First-principles data

DFT-PBEsol run on Sc4CuAu3 (Im-3m, no. 229) finished: compression modulus = 114 GPa
DFT-PBEsol run on NbRuRhGa (P4mm, no. 99) finished: compression modulus = 232 GPa
DFT-PBEsol run on NaCl-type LuN finished: compression modulus = 185 GPa
PET-OMAD-S (machine-learned potential) run on hexagonal-diamond Ge (P63/mmc, no. 194), pressurized to 6 GPa finished: compression modulus = 90 GPa; vs experiment: Ge (diamond, Fd-3m) at ambient pressure: bulk modulus 75 GPa (300 K)
PET-OMAD-S (machine-learned potential) run on rock-salt ScN (Fm-3m) finished: compression modulus = 194 GPa; vs experiment: bulk modulus 221 GPa (powder, synchrotron XRD in a diamond anvil cell to 53.9 GPa)
DFT-PBEsol run on Ti2CuAl (P4/mmm) finished: compression modulus = 131 GPa
PET-OMat-S (machine-learned potential) run on PbCdSe2 (R-3m) finished: compression modulus = 53 GPa
DFT (LDA) run on Al2SeS (R3m) finished: compression modulus = 34 GPa
DFT-PBEsol run on body-centered cubic K finished: compression modulus = 4 GPa; vs experiment: bulk modulus 3.2 GPa (300 K)
PET-OMAD-S (machine-learned potential) run on cubic BP finished: compression modulus = 159 GPa; vs experiment: bulk modulus 173 GPa (zinc blende, elastic measurements)
MACE-MPA-0 (machine-learned potential) run on TiSiC2 (P3m1, no. 156) finished: compression modulus = 154 GPa
DFT-PBEsol run on HAlO2 (Pmn21), -1.5% biaxial strain in the (001) plane finished: compression modulus = 200 GPa; vs experiment: unstrained HAlO2 (Pmn21): bulk modulus 162.9 GPa (single crystal, Brillouin scattering)